FeSi-type ZrSb(001) surface, 5.6 Å film by DFT-r2SCAN → calculated electronic band gap 0.00 eV
SeS in C2 by PBE+D3(BJ) → calculated electronic band gap 1.07 eV
PtTiSi2, (010) slab, about 9 Å thick (on the ordered crystal's own axes), with Al for the outermost Si by DFT-r2SCAN → calculated electronic band gap 0.00 eV
hcp hafnium(0001) surface in P63/mmc, hexagonal, 17.7 Å film by WC → calculated electronic band gap 0.00 eV; vs experimental value: bulk Hf (hcp, P63/mmc): band gap = 0 eV (a metal, no gap)
ScSbSe2Te in R3m, rhombohedral, two-dimensional crystal, 1 layer by AM05 → calculated electronic band gap 1.18 eV
SnMg2SiN4 in I-4, tetragonal by DFT-PBE → calculated electronic band gap 2.02 eV
W, (110) film, about 11 Å thick by DFT-PBE → calculated electronic band gap 0.00 eV
BST50 in I4mm, tetragonal by B3LYP → calculated electronic band gap 3.61 eV; vs experimental value: Ba0.5Sr0.5TiO3 (alloy, Pm-3m): optical gap = 3.2 eV (film, spin-coated at 8000 rpm on Si(100), annealed 850 C, reflectance Tauc plot)
AlWN2(11-20) surface in P3m1, trigonal, 7.4 Å film by rSCAN → calculated electronic band gap 0.00 eV
hexagonal lanthanum oxysulfide by WC → calculated electronic band gap 2.91 eV
MgCdS2 in P3m1, (11-20) surface, 6.1 Å film by DFT (LDA) → calculated electronic band gap 2.40 eV
zinc blende gallium arsenide(110) surface, 14.2 Å film by HSE06@PBE → calculated electronic band gap 1.31 eV; vs experimental value: bulk GaAs (F-43m): band gap = 1.42 eV (298 K, direct)
Ga4InAlP3As3 in P1, triclinic by HSE06@PBE → calculated electronic band gap 1.72 eV
In3AlAs4 in Pmm2 by DFT-PBE → calculated electronic band gap 0.00 eV
Na6SbBi in P-6m2, (11-20) surface, 10.9 Å film by DFT-PBE → calculated electronic band gap 0.28 eV
K3RbF2Cl2 in Pm by DFT-r2SCAN → calculated electronic band gap 5.62 eV
Zn4SSe2Te(11-20) surface in P3m1, trigonal, 8.2 Å film by DFT-PBEsol → calculated electronic band gap 1.88 eV
AuCdP3 in C2/m, monoclinic by LAK → calculated electronic band gap 0.00 eV
zinc silicon nitride(11-20) surface in P3m1, trigonal, 9.1 Å film by HSEsol → calculated electronic band gap 2.30 eV
LiBaBi in P-6m2, (11-20) surface, 7.3 Å film by PBE+rVV10L → calculated electronic band gap 0.00 eV
AgYTe2(100) surface in P-421m, tetragonal, 10.4 Å film by HSE06@PBE → calculated electronic band gap 1.29 eV
1T-TaS2 in P-3m1, sheet, 1 layer by rVV10 → calculated electronic band gap 0.00 eV
rock-salt LiCl in Fm-3m by TASK → calculated electronic band gap 9.49 eV; vs experimental value: band gap = 9.4 eV (rock salt, mostly low-temperature values)
4Hc-TaSe2 in P63mc, sheet, 4 layers by DFT (LDA) → calculated electronic band gap 0.00 eV; vs experimental value: bulk TaSe2 (P63/mmc): band gap = 0 eV (a metal, no gap)
Ga4InAlAs6(010) surface in Cm, monoclinic, 18.2 Å film by DFT-PBEsol → calculated electronic band gap 0.76 eV
InGaSe2 in Cm by PBEsol+D3 (remark: doubtful: it relaxed to a cell whose proportions differ from the given one's by over 8%) → calculated electronic band gap 0.64 eV
SnGeN2 in Ima2, (010) surface, 11.5 Å film by DFT-PBE → calculated electronic band gap 0.66 eV
SnNaN(11-20) surface in P63mc, hexagonal, 5.0 Å film by DFT-HSE06 → calculated electronic band gap 1.00 eV
wurtzite SiGe in P63mc, (10-10) surface, 6.8 Å film, hydrogen-capped by HSE06@PBE → calculated electronic band gap 1.71 eV; vs experimental value: Si0.5Ge0.5 (alloy, amorphous): optical gap = 1.43 eV (film, hydrogenated a-Si,Ge:H, about 50 at.% Ge, magnetron sputtered, Tauc plot)
GaInO3(11-20) surface in R3c, rhombohedral, 5.3 Å film by DFT-PBEsol → calculated electronic band gap 1.41 eV; vs experimental value: bulk GaInO3 (β-Ga2O3 type, C2/m): band gap = 3.3 eV (approximate)
half-Heusler lithium zinc arsenide by SCAN → calculated electronic band gap 1.09 eV; vs experimental value: band gap = 1.51 eV
Cd2RbCsBr6 in Fm-3m, cubic by rev-vdW-DF2 → calculated electronic band gap 0.63 eV